Task: estimate the PBEsol result for Sr₂HfRuO₆ in I4/m (+2.4% uniaxial strain along [100]).
Answer: density of states within about 0.2 eV of the Fermi level 0.271 states/eV per atom, spin polarisation near the Fermi level -91.44 %, largest spin moment on one atom 1.382 μB, energy relative to the unstrained cell 4.357 meV/atom and uniaxial stress, positive in tension 4.794 GPa

Q: What does LDA give for zircon-type YPO₄?
A: The volume is 11.5 Å³ per atom.
Experimentally, YPO4 (I41/amd) has a volume of 11.90 Å³/atom (diffraction).

Task: estimate the PBE0@PBE result for Ge₃N₄ in I-43d (at 6 GPa).
Answer: computed smallest direct gap 4.459 eV

Q: What does rev-vdW-DF2 give for PdSn₄ in Ccce?
A: The formation energy is -0.28 eV per atom.
Experiment gives it a formation enthalpy of -135 kJ/mol.

Task: estimate the PET-OMat-S (machine-learned potential) result for ordered Hg₀.₅Zn₀.₅S₀.₅Te₀.₅ in R3m.
Answer: shear modulus (Hill average) 15.02 GPa, Young's modulus (Hill average) 40.25 GPa, elastic constant C11 58.64 GPa, elastic constant C12 27.10 GPa, elastic constant C13 31.68 GPa and elastic constant C33 87.09 GPa

Q: What does PBE give for CaTi₂O₅ in Pmmn (at 15 GPa)?
A: The computed band gap is 1.90 eV.

Task: estimate the r²SCAN result for H2TaNbO6 in R-3.
Answer: density 6.920 g/cm³, mean distance to the nearest neighbour 1.566 Å, lattice constant a 4.649 Å, lattice constant c 14.30 Å and mean distance from the H site to its 3 nearest neighbours 1.459 Å

Task: estimate the PET-MAD-S 1.6 (machine-learned potential) result for Na₆SbBi in P-6m2.
Answer: volume 29.9 Å³ per atom